DFT results

| formula | symmetry | system | theory | remark | result | experimental value |
|---|---|---|---|---|---|---|
| MnC2O6 | R-3 | - | PBEsol+SOC | - | largest spin moment on one atom 2.750 μB; largest orbital moment on one atom, in size 0.018 μB | - |
| hexagonal Mo3VTe8 | P-6m2 | - | SOGGA | doubtful: the moment doesn't fit the electron count, so bands are partly filled on this k-mesh | largest spin moment on one atom 0.902 μB | - |
| rhombohedral SnGe14Si | R3m | neutral vacancy on the germanium sublattice (site 4 of 14), 48-atom supercell | r2SCAN+rVV10 | - | largest spin moment on one atom 0.000 μB | - |
| orthorhombic Pt3Ni2Al | Cmmm | (010)-oriented surface, thickness t = 17.4 Å | hybrid DFT (HSE06) | doubtful: the cells may be in different spin or electronic states, so their differences needn't come from the stated change | largest spin moment on one atom 1.375 μB | - |
| triclinic H4MnPO5F | P-1 | - | LDA+U | - | largest spin moment on one atom 4.656 μB | - |
| CsNiBr3 | P63/mmc | - | optPBE-vdW | - | largest spin moment on one atom 1.378 μB | - |
| trigonal NaMgCuF6 | P312 | - | r2SCAN+rVV10 | - | largest spin moment on one atom 1.230 μB | - |
| rhombohedral NiGaF6 | R-3 | - | DFT (r2SCAN) | - | largest spin moment on one atom 2.248 μB | - |
| W5Cr3N8 | P3m1 | - | HISS | - | largest spin moment on one atom 2.119 μB | - |
| Rb4K2Fe2O5 | Cm | neutral O vacancy (site 3 of 3), 26-atom cell | DFT (r2SCAN) | - | largest spin moment on one atom 3.240 μB | - |
| K2MnI6 | Fm-3m | - | r2SCAN+rVV10 | - | largest spin moment on one atom 3.753 μB | - |
| SrMnZrN3 | - | (110) film, about 9 Å thick (on the ordered crystal's own axes), with Pb for the outermost Sr | HISS | - | largest spin moment on one atom 3.007 μB | - |
| chalcopyrite ZnSiP2 | I-42d | Hf substituting for Zn, 1 in 8 | BEEF-vdW | - | largest spin moment on one atom 0.695 μB | - |
| Ba2ZnO3 | C2/c | Mn substituting for Zn, 1 in 4 | mTASK | doubtful: differences from other cells or methods may come from unequal k-meshes, smearings or other settings | largest spin moment on one atom 4.506 μB | - |
| hexagonal Na2TaVSe4 | P-6m2 | (11-20)-oriented surface, thickness t = 3.5 Å | DFT (PBEsol) | - | largest spin moment on one atom 1.869 μB | - |
| NiC2N2S2 | C2/m | - | DFT (r2SCAN) | - | largest spin moment on one atom 1.462 μB | ordered moment = 1.75 μB (for Ni, at 1.5 K, by neutron diffraction, on a powder) |